Calculated properties

Formula; Space group; Case; Method; Remark; Result; lab value
lithium barium copper oxide (LiBa₂CuO₄); P4/mmm, tetragonal; -; r²SCAN+rVV10; doubtful; mean electron mass 1.33 electron masses; -
barium magnesium hydride (BaMg₂H₆); P4/mmm, tetragonal; -; PBEsol; without LO-TO splitting; top optical phonon 1746 cm⁻¹; -
Ca-Au-In compound CaAu₂In₂; I4/mmm, tetragonal; -; HSE06; doubtful: it includes the strain energy of another functional's geometry; energy of formation -0.5 eV per atom; -
Ba₂OBrI; C2/m, monoclinic; at the lattice parameters of Sr₂OBrI; HSE06; -; calculated band gap 4.2 eV; -
BFCl₂; Cmcm, orthorhombic; pressurized to 1.5 GPa; HSE06+D3; -; "longest distance from B to its first shell of neighbours 1.319 Å; change in volume -17.08 %"; -
Ta₂Mo₂CN; Pm, monoclinic; -; optPBE-vdW; -; energy of formation -0.5 eV per atom; -
indium gallium aluminum antimonide (InGa₂AlSb₄); C2/m, monoclinic; -; r2SCAN; -; density of states within about 0.2 eV of the Fermi level 0.469 states/eV per atom; -
27R-SiC; -; -; r2SCAN; -; static permittivity 10; SiC (4H, P63mc): static permittivity 9.7 (300 K)
MgAl₂O₄ spinel; -; uniaxial strain ∥ [110]: -1%; PBEsol; -; "lowest optical phonon at the zone centre (negative if imaginary) 250.6 cm⁻¹; mean electronic relative permittivity 3.112; long-wavelength refractive index (mean over directions) 1.764"; unstrained MgAl2O4 (Fd-3m): electronic permittivity 3 (from n squared), refractive index 1.718 (powder, at 589 nm, grain immersion)
bismuth yttrium fluoride (BiYF₆); Fm3̄m, cubic; -; r²SCAN+D3(BJ)-ATM; -; energy of formation -3.4 eV per atom; -
Mg₄SnSiO₈; F4̄3m, cubic; -; PBEsol; -; mean electron mass 0.33 electron masses; -
lithium gallium oxide (LiGaO₂); I4̄2d, tetragonal; -; HSE06+BSE; -; refractive index at 589 nm with excitons 1.896; LiGaO2 (Pna21): refractive index 1.6955 (single crystal, at 2600 nm, least principal value)
SrK2SiS3Se; P1; -; HSE06; -; calculated band gap 3.8 eV; -
sodium selenide (NaSe); P1̄, triclinic; -; G0W0+BSE; -; "binding energy of the lowest direct exciton 0.656 eV; energy of the lowest bright exciton 2.639 eV; refractive index at 589 nm with excitons 2.386"; -
titanium platinum silicide (TiPtSi); F4̄3m, cubic; -; r2SCAN; -; "lattice constant a 5.868 Å; density 8.911 g/cm³; mean distance to the nearest neighbour 2.541 Å; shortest distance from Pt to another atom 2.541 Å"; -
MgZn4Se2Te3; I-4m2; on the lattice of MgCd4Se2Te3; HSE06; -; calculated smallest direct gap 1.488 eV; -
HfRh2Zn; P4/mmm; -; PBEsol; -; "elastic constant C33 288.7 GPa; elastic constant C44 103.7 GPa; Drude plasma energy (mean over directions) 2.952 eV; Drude plasma energy (in the basal plane) 2.865 eV; Drude plasma energy (along c) 3.117 eV; resistivity times mean free path, ρλ (mean over directions) 36.41 10⁻¹⁶ Ω m²"; -
Ba-Zn-Ga-Al compound BaZnGa₂Al; I4̄m2, tetragonal; uniaxial strain ∥ [001]: +2%; r2SCAN; -; mean transverse strain -0.619 %; -
Zr₄CN₃; I4/mmm, tetragonal; -; r2SCAN; -; "lattice constant a 4.615 Å; lattice constant c 9.252 Å; density 7.060 g/cm³; mean distance to the nearest neighbour 2.293 Å"; -
Na-Sr-Cd-Bi compound NaSrCdBi; F4̄3m, cubic; -; PBEsol; -; volume 30 Å³ per atom; -
beryllium zinc selenide (BeZnSe₂); P4̄m2, tetragonal; uniaxial strain ∥ [001]: -1%; HSE06+BSE; -; refractive index at 589 nm with excitons 2.735; -
calcium magnesium germanide (CaMg₃Ge₈); R3̄m, rhombohedral; -; AM05; -; calculated band gap 0.0 eV; -
Ir-Ru compound IrRu₇; Fm3̄m, cubic; -; HSE03; -; density of states within about 0.2 eV of the Fermi level 0.835 states/eV per atom; -
sodium lithium tantalum sulfide (Na₂LiTaS₄); P4̄2m, tetragonal; -; r2SCAN; -; "lattice constant a 6.880 Å; lattice constant c 6.099 Å; density 2.083 g/cm³; mean distance to the nearest neighbour 2.446 Å"; -